At the DFT (r2SCAN) level, BaCaPd (P21/c) shows an average interband ε_2 from 800 to 2500 nm of 30.7, a volume-normalized absorption cross-section of a small spherical particle in water, averaged over λ = 700–1350 nm of 8.5 μm² per μm³ and a volume-normalized absorption cross-section of a small spherical particle in water, averaged over λ = 400–700 nm of 31.9 μm² per μm³.
At the r²SCAN+rVV10 level, the (21-31) facet of Ta8Ru intermetallic (R-3) shows an E_vac − E_F of 3.91 eV.
According to DFT (r2SCAN), a (100)-oriented α-calcium surface has an E_vac − E_F of 2.78 eV. In experiments on Ca (Fm-3m), the work function is 2.8 eV (average of many determinations).
At the DFT (r2SCAN) level, magnesium indium sulfide (Mg3In2S6) (C2/m) shows an elastic shear modulus of 42 GPa and a Young's modulus of 103 GPa.
At the DFT (r2SCAN) level, Mn3Co4Ge (I4/mmm) (remark: the magnetic order is undecided) shows a max. atomic moment of 3.77 μB, a saturation magnetisation μ_0M_s of 1.00 T and a Fermi-level spin polarization magnitude of 9 %.
According to r²SCAN, for the best-conducting or the mean polarisation, scandium copper silicide (ScCu2Si2) (I4/mmm) (remark: above a zero of ε1 at 0.96 eV that is too damped to count) has a ħω_p of the lowest plasmon (most conductive polarisation or polarisation average) of 17.57 eV.
According to DFT (r2SCAN), the (102) facet of niobium copper silicide (NbCuSi2) (P4/nmm) has a surface energy γ of 2.12 J m-2.
At the DFT (r2SCAN) level, samarium gallium sulfide (Sm3GaS6) (Cmc21) shows a maximum electromechanical coupling coefficient k_t² of 0.1 %, a largest d_33 over all crystal orientations of 1.4 pC/N, a largest e_33 over all crystal orientations of 0.09 C m⁻², a largest transverse piezoelectric stress coefficient e31,f of a film clamped in plane of 0.19 C m⁻², a maximum piezoelectric voltage constant g_33 of 11.9 mV m/N and a (e31,f²/ε)_max of 0.3 GPa.
According to DFT (r2SCAN), Ni3GeS4 (C2) has a max. atomic moment of 1.03 μB and a saturation magnetisation μ_0M_s of 0.00 T.
At the r²SCAN+rVV10 level, the (103) facet of indium tin selenide (In4SnSe8) (P-4) (remark: perhaps lowered by a distortion) shows a surface energy γ of 0.53 J m-2.
According to DFT (r2SCAN), LaCo2Ga9 intermetallic (P6/mmm) has a volume of 16.8 Å3/atom.
According to DFT (r2SCAN), Cu5Au6In (P2/m) has a volume of 15.3 Å3/atom.
According to r²SCAN, from the optical spectrum, K3Tl4Te4 (Immm) has a Drude plasma frequency of 2.29 eV.
At the DFT (r2SCAN) level, molybdenum boride (Mo3B4) (Immm) shows an enthalpy of formation of -0.44 eV per atom.
According to r²SCANh, of the electrons alone, at long wavelengths, NaMg3H2As3O12 (C2/c) has a double refraction of 0.055 and a refractive index n of 1.658.
According to DFT (r2SCAN), gallium aluminum antimonide (GaAlSb2) (R3m) has a ρ_calc of 4.84 g/cm3, a formation energy with respect to competing phases of 2 meV/atom and a cohesive energy of 3.13 eV per atom.
According to HSE06, on the structure from r²SCAN, ScGaO3 (C2/m) has an electronic contribution to the relative permittivity at the HSE06 level of 3.60.
According to DFT (r2SCAN), zinc tin oxide (Zn3Sn2O7) (Cmc21) has an elastic shear modulus of 79 GPa and a Young's modulus of 208 GPa.
At the HSE06+D3 level, cesium beryllium fluoride (CsBeF3) (Pnma) shows an enthalpy of formation of -3.31 eV per atom.
At the hybrid DFT (HSE06) level, monoclinic InVO4 (C2/m) shows a computed min. direct gap of 4.78 eV, a ρ_calc of 4.62 g/cm3 and a formation energy with respect to competing phases of 20 meV/atom. Experiment gives InVO4 (phase not stated) a density of 4.61 g/cm³ (crystalline phase).
According to r²SCAN+rVV10, a (101)-oriented Sc5SiTe5 surface (C2/m) has an E_vac − E_F of 4.06 eV.
According to GLLB-SC, barium strontium bismuth nitride (Ba3Sr3Bi2N2) (P63/mmc) has a computed bandgap E_g from the GLLB-SC potential of 1.90 eV.
According to DD-r²SCANH with spin-orbit coupling, Zn2PN3 (Cmc21) has a computed energy gap of 4.75 eV. As measured, it has a band gap of 3.7 eV (powder, diffuse reflectance).
According to DFT (r2SCAN), K2LiGaF6 (Fm-3m) has a bulk modulus of 56 GPa.
According to r²SCAN+rVV10, La2GeCl2 (R-3m) (temperature: 300) has a r2SCAN-BTE phonon thermal conductivity at 300 K, maximised over all directions of 6.72 W m-1 K-1, a direction-averaged phonon thermal conductivity of the isotopically pure crystal at 300 K from the Boltzmann transport equation with r2SCAN of 4.83 W m-1 K-1, a four-phonon scattering fraction for heat-carrying modes at 300 K from the Boltzmann transport equation with r2SCAN of 7.7 %, a phonon mean free path at 50% cumulative lattice thermal conductivity at 300 K (BTE, r2SCAN) of 30.0 nm, a lattice thermal conductivity along the a axis at 300 K from the Boltzmann transport equation with r2SCAN of 6.72 W m-1 K-1 and a lattice thermal conductivity along the b axis at 300 K (BTE, r2SCAN) of 6.72 W m-1 K-1.
At the DFT (r2SCAN) level, the (112) facet of rubidium sodium niobium oxide (RbNa2NbO4) (I-42m) shows a surface energy γ of 0.59 J m-2.
According to DFT (r2SCAN), TmMn6Ga2Sn4 intermetallic (P6/mmm) has a volume of 18.0 Å3/atom.
According to HSE06, with r²SCAN's spin-orbit correction, Ba2Sc2B4O11 (C2/c) has a computed photodiode E_g of 5.32 eV.
According to DFT (r2SCAN), the (011) facet of samarium magnesium platinum oxide (Sm2MgPtO6) (P21/c) has a surface energy γ of 1.78 J m-2.
According to DFT (r2SCAN), a (301)-oriented gallium vanadate surface (I-4) (remark: may be polar) has a surface energy γ of 0.82 J m-2.
According to r²SCAN+rVV10, Li2Pt2Sn (P-1) has a bulk modulus of 113 GPa.
According to r²SCAN's bands fitted to HSE06's (with spin-orbit coupling), Ga4GeSb2Se (I-4) (temperature: 600, bands: hse06, carriers: electrons, doping: 19) has a band gap used in the calculation (HSE06 with spin-orbit coupling) of 0.70 eV.